{"compound": "La2Pd4Ge3P", "space_group": "P-4m2", "method": "r2SCAN meta-GGA", "real part ε1 of the complex permittivity for 633 nm light": 0.05, "ε″(633 nm)": 13}
{"compound": "TmCo₃P₂", "space_group": "Pmmn, orthorhombic", "method": "r2SCAN meta-GGA", "average QTAIM atomic volume of Tm [Å³]": 13.2, "average QTAIM atomic volume of Co [Å³]": 11.1, "average QTAIM atomic volume of P [Å³]": 14.8}
{"compound": "CaSbAs", "space_group": "Cmcm, orthorhombic", "method": "r2SCAN+rVV10", "closest As–As contact distance [Å]": 2.55, "closest Sb–Sb contact distance [Å]": 3.01, "shortest Ca–As bond length [Å]": 3.14}
{"compound": "Bi₆ZnO₈(SO₄)₂", "space_group": "C2, monoclinic", "method": "r2SCAN meta-GGA", "average QTAIM atomic volume of Bi [Å³]": 19.4, "average QTAIM atomic volume of Zn [Å³]": 9.9, "average QTAIM atomic volume of S [Å³]": 3.5, "average QTAIM atomic volume of O [Å³]": 14.3}
{"compound": "Zr₆MnSn₂", "space_group": "P-62m, hexagonal", "method": "r2SCAN meta-GGA", "normalized volume derivative of the magnetic moment, (V/M)(dM/dV)": 1.66, "modulus of hydrostatic compression [GPa]": 98.5}
{"compound": "MnIr3Ga2", "space_group": "Cmmm", "method": "r2SCAN meta-GGA", "Fermi-level DOS projected onto Mn 3d orbitals (per eV per Mn atom)": 0.21, "Fermi-level DOS projected onto Ir 5d orbitals (per eV per Ir atom)": 0.32, "Fermi-level DOS projected onto Ga 4s orbitals (per eV per Ga atom)": 0.008, "Fermi-level DOS projected onto Ga 4p orbitals (per eV per Ga atom)": 0.072}
{"compound": "La₃YNi₂", "space_group": "C2/m, monoclinic", "method": "r2SCAN meta-GGA", "shear modulus G [GPa]": 14.6, "Young's modulus E [GPa]": 38.3, "negative ratio of transverse to axial strain": 0.31, "mass density [g cm⁻³]": 6.19, "modulus of hydrostatic compression [GPa]": 33.8, "universal elastic anisotropy index": 0.44}
{"compound": "Ca (calcium metal)", "space_group": "R-3m, rhombohedral", "observed": "Ca (Fm-3m): volume = 43.93 Å³/atom (298 K, diffraction)", "method": "r2SCAN meta-GGA", "volume per atom [Å^3/atom]": 43.3}